Simulation summary

At the HISS level, AgSbS2 (space group Pnma) shows a calculated band gap of 2.27 eV. In the lab, AgSbS2 (miargyrite, monoclinic, Cc) shows a band gap of 1.72 eV (powder, diffuse reflectance spectroscopy). According to r2SCAN, a neutral Ca vacancy in CaIn2O4 (space group Cmcm) (28-atom cell) has a mean outward relaxation of the nearest neighbours around the defect of 0.195 Å and a largest host-atom relaxation distance of 0.356 Å. According to HSE06, RuHfSi(010) (space group Pnma) (4.0 Å slab) (remark: doubtful: it includes the strain energy of another functional's geometry) has a surface energy of 2.74 J m⁻². At the PBEsol level, the (010) surface of CuMoO4-III (space group P-1) (9.7 Å film) (remark: not the ground state) shows a valence band maximum below the vacuum level of 6.57 eV. According to r2SCAN, neutral Sc on the Al site in Al2RuSc3 (space group P4/mmm) (24-atom simulation cell) has a largest host-atom relaxation distance of 0.107 Å. At the PBEsol level, Sn2GeN4 (space group Imma) (remark: doubtful: two programs disagree under PBEsol) shows an enthalpy of mixing ΔH_mix from the Fd-3m end members Ge3N4 and Sn3N4 of 47.90 meV atom⁻¹. At the HSE06 level, InZr5(100) (space group Cmmm) (8.8 Å slab) shows a work function of 3.81 eV. At the BEEF-vdW level, CaO3 (space group Aea2) (remark: doubtful: it includes the strain energy of another functional's geometry) shows a formation energy from the elements of -1.49 eV/atom. According to PBEsol, FeZr2Sc(001) (space group Pnma) (8.5 Å slab) has a work function of 3.77 eV. According to MS-B86bl, a (001)-oriented film of SnTiZr (thickness t ≈ 8 Å (ordered-cell indices)) has a DOS within ~0.2 eV of E_F of 0.987 states/eV per atom, a spin polarisation of the electronic states near the Fermi level of 5.43 % and a highest spin moment of any atom of 0.652 μB. At the r2SCAN level, Al replacing Sn (4-fold site) in SnS (space group Amm2) (16.7% Al-doped) (remark: doubtful: the cells may differ in a second way, such as a distortion that only some of them made, so their differences needn't come from the stated change) shows a DOS within ~0.4 eV of E_F of 0.198 states/eV per atom. At the PET-OMat-S (machine-learned potential) level, Ga4Cu16Sc3Gd (space group P-43m) shows a V/N of 14.3 A^3/atom.